Crystal & Symmetry & Case & Method & Volume [Å³/atom] & expt. \\
\hline
ZnGeN2 & R-3m & -1.2% biaxial strain in the (0001) plane & PBEsol & 9.3 & unstrained ZnGeN2 (Pna21): volume 11.40 Å³/atom (diffraction) \\